DFT results

| compound | space group | case | method | theoretical band gap [eV] | lab value |
|---|---|---|---|---|---|
| Y2PtTe | R-3m | (10-10) surface, 10.6-Å-thick slab | DFT-r2SCAN | 0.00 | - |
| HfZrRuRh | F-43m | (110) surface, 4.6-Å-thick slab | HISS+SOC | 0.00 | - |
| ordered Ba0.5Ca0.5PbSn2O6 | P4/mmm | - | DFT-r2SCAN | 2.14 | - |
| antimony oxysulfide | Cmc2_1 | - | GW (G0W0@r²SCAN) | 1.05 | - |
| Ba2SrCa | P4mm | (110) surface, 16.9 Å film | WC | 0.00 | - |
| Cs2PdTe2 | Pbam | - | HISS | 1.89 | - |
| ScRhAu2 | I4/mmm | - | DFT-PBEsol | 0.00 | - |
| Na2SnCl4 | Cmmm | - | DFT (LDA) | 2.70 | - |
| FeRu4Co4Ni | P4/m | - | PBEsol+DMFT | 0.00 | - |
| CsLaTe2 | R3m | - | r²SCAN+SOC | 1.84 | - |
| Ni4S | P-42_1c | - | MS1 | 0.00 | - |
| ZnBi2O4 | C2/m | (010) surface, 5.1-Å-thick slab | HSE12s+SOC | 2.82 | - |
| rock-salt zirconium nitride | Fm-3m | - | DFT-HSE06 | 0.00 | band gap = 0 eV (a metal, no gap) |
| In4PAs3 | R-3m | - | DFT-HSE06 | 0.00 | - |
| Y4N2STe2 | C2/m | - | DFT-HSE06 | 1.59 | - |
| MgRuIrSn | F-43m | - | DFT-r2SCAN | 0.00 | - |